{"formula": "Li3NbO8", "sg": "I-42m", "xc": "DFT (PBEsol)", "wavenumber of the lowest-lying optical phonon at the Brillouin zone centre (negative if imaginary) [cm⁻¹]": -57.86, "average electronic part of the relative permittivity": 3.224, "n_avg (long-wavelength limit, mean over directions)": 1.796, "extraordinary minus ordinary refractive index": 0.028}
{"formula": "CdZnSeTe", "sg": "P3m1", "case": "-3% uniaxial strain along [1-100]", "xc": "PET-MAD-S 1.6 (machine-learned potential)", "wavenumber of the lowest-lying optical phonon at the Brillouin zone centre (negative if imaginary) [cm⁻¹]": 39.40}
{"formula": "Cd6TeS2Se3", "sg": "C2", "xc": "DFT (PBE)", "formation enthalpy [eV/atom]": -0.65}
{"formula": "Nb2CIn MAX phase", "xc": "DFT (PBE)", "average volume per atom [Å³ per atom]": 16.1}
{"formula": "TaNiAl2", "sg": "I-4m2", "case": "ε_[110] = +3%, uniaxial", "xc": "PW91", "N(E) within ~0.2 eV of E_F [states/eV per atom]": 0.751, "average band velocity magnitude at E_F [10⁵ m/s]": 3.097}
{"formula": "BaPbHf2O6", "sg": "Pmm2", "xc": "DFT (PBEsol)", "wavenumber of the lowest-lying optical phonon at the Brillouin zone centre (negative if imaginary) [cm⁻¹]": 35.28, "average electronic part of the relative permittivity": 5.329, "n_avg (long-wavelength limit, mean over directions)": 2.309}
{"formula": "CrTaN2", "sg": "Cm", "xc": "DFT (PBEsol)", "remark": "not the ground state", "formation enthalpy [eV/atom]": -0.61}
{"formula": "ordered Ga0.5In0.5As0.5Sb0.5", "sg": "R3m", "xc": "DFT-LDA", "wavenumber of the lowest-lying optical phonon at the Brillouin zone centre (negative if imaginary) [cm⁻¹]": 42.34}
{"formula": "Ta3VSe10", "sg": "Pm", "xc": "revPBE", "theoretical electronic band gap [eV]": 0.00}
{"formula": "ordered In0.4Al0.6P0.8As0.2", "sg": "R3m", "case": "at the lattice parameters of Ga2Al3P4As", "xc": "DFT (r2SCAN)", "remark": "without LO-TO splitting", "highest-frequency Γ mode without LO–TO splitting [cm⁻¹]": 514}
{"formula": "SnBiSbSe4", "sg": "R3m", "case": "ε_[0001] = -2%, uniaxial", "xc": "DFT (r2SCAN)", "a-axis length [Å]": 4.121, "unit cell dimension c [Å]": 38.77, "mass density [g/cc]": 6.687, "mean nearest-neighbour (NN) spacing [Å]": 2.837, "d_min(Se–first shell) [Å]": 2.809, "longest Se–neighbour distance in the first coordination sphere [Å]": 3.412}
{"formula": "La2PdCoSi4", "sg": "Amm2", "case": "at 8 GPa", "xc": "DFT (PBEsol)", "longest Pd–neighbour distance in the first coordination sphere [Å]": 2.449, "volume strain ε_V [%]": -6.281}
{"formula": "ordered Ga0.375Al0.625As", "sg": "P3m1", "case": "P3m1 ordered phase, 12% dissimilar pairs", "xc": "PW91", "theoretical electronic band gap [eV]": 1.04}
{"formula": "V4Ni3AgO12", "sg": "C2/m", "xc": "DFT (r2SCAN)", "max. atomic spin moment m_s [Bohr magnetons]": 1.580}
{"formula": "Fe2Pt3Ni3", "sg": "P4mm", "case": "+1.5% (001) biaxial strain", "xc": "MACE-MPA-0 (machine-learned potential)", "strain energy [meV/atom]": 4.834, "average in-plane stress (tensile positive) [GPa]": 3.739}
{"formula": "paraguanajuatite (Bi2Se3)", "measured": "band gap = 0.3 eV (quintuple-layer structure, ARPES)", "xc": "GW (G0W0 from PBE)", "theoretical min. direct gap [eV]": 0.411}
{"formula": "Cu", "sg": "Fm-3m", "measured": "bulk modulus = 142 GPa (0 K)", "xc": "PET-OMat-S (machine-learned potential)", "bulk modulus [GPa]": 145}
{"formula": "InSn", "sg": "Cmme", "case": "at 0.5 GPa", "xc": "rev-vdW-DF2", "N(E) within ~0.2 eV of E_F [states/eV per atom]": 0.483, "average band velocity magnitude at E_F [10⁵ m/s]": 10.27}
{"formula": "KAlHf2O6", "sg": "P4/mmm", "xc": "DFT (PBEsol)", "formation enthalpy [eV/atom]": -2.55}
{"formula": "In3AlGa2Se6", "case": "sheet", "xc": "rVV10", "remark": "doubtful", "ionization potential (IP) [eV]": 6.19}
{"formula": "Co3Cu3Sn2", "sg": "Pmm2", "case": "+1.2% uniaxial strain along [100]", "xc": "DFT (PBEsol)", "average volume per atom [Å³ per atom]": 13.0}
{"formula": "RbCuMnS2", "sg": "I-4m2", "case": "+1% (100) biaxial strain", "xc": "vdW-DF-cx", "theoretical electronic band gap [eV]": 1.33}
{"formula": "MoReSe4", "case": "2D sheet, uniaxially strained by +2.25% along a shortest lattice vector, transverse dimensions unchanged", "xc": "DFT (PBE)", "mean nearest-neighbour (NN) spacing [Å]": 2.524, "thickness between the outermost atoms [Å]": 3.519, "d_min(Mo–first shell) [Å]": 2.547, "longest Mo–neighbour distance in the first coordination sphere [Å]": 2.600}
{"formula": "NbRuN2Br2", "sg": "P-6m2", "xc": "PET-OMat-S (machine-learned potential)", "remark": "doubtful: it relaxed to a cell whose proportions differ from the given one's by over 8%", "wavenumber of the lowest-lying optical phonon at the Brillouin zone centre (negative if imaginary) [cm⁻¹]": 18.81}
{"formula": "SrTiO2Se", "sg": "Pmm2", "xc": "PBEsol+U", "conduction-band effective mass [m_e]": 0.54}
{"formula": "ordered InSe0.75S0.25", "case": "2D sheet, in-plane ε_xx = ε_yy = +4%", "xc": "DFT-LDA", "theoretical min. direct gap [eV]": 0.811}
{"formula": "HfTiSe4", "sg": "Pc", "xc": "PET-MAD-S 1.6 (machine-learned potential)", "wavenumber of the lowest-lying optical phonon at the Brillouin zone centre (negative if imaginary) [cm⁻¹]": 63.93}
{"formula": "H2NbBiO6", "sg": "R-3", "xc": "MACE-MPA-0 (machine-learned potential)", "formation enthalpy [eV/atom]": -1.35}
{"formula": "Ba4HfSnTi2O12", "sg": "Amm2", "xc": "DFT-LDA", "remark": "doubtful: it includes the strain energy of another functional's geometry", "formation enthalpy [eV/atom]": -3.47}
{"formula": "ordered BeZn0.5Cd0.5O2", "sg": "Pm", "case": "ε_[100] = -0.5%, uniaxial", "xc": "DFT (PBEsol)", "longest Be–neighbour distance in the first coordination sphere [Å]": 1.759, "mean ε_trans [%]": 0.129}
{"formula": "Al3B5N8", "sg": "Cm", "case": "-2% uniaxial strain along [100]", "xc": "HSE06@PBE", "theoretical min. direct gap [eV]": 4.529}
{"formula": "NaAuSe", "sg": "P63/mmc", "xc": "PET-MAD-S 1.6 (machine-learned potential)", "wavenumber of the lowest-lying optical phonon at the Brillouin zone centre (negative if imaginary) [cm⁻¹]": 27.01}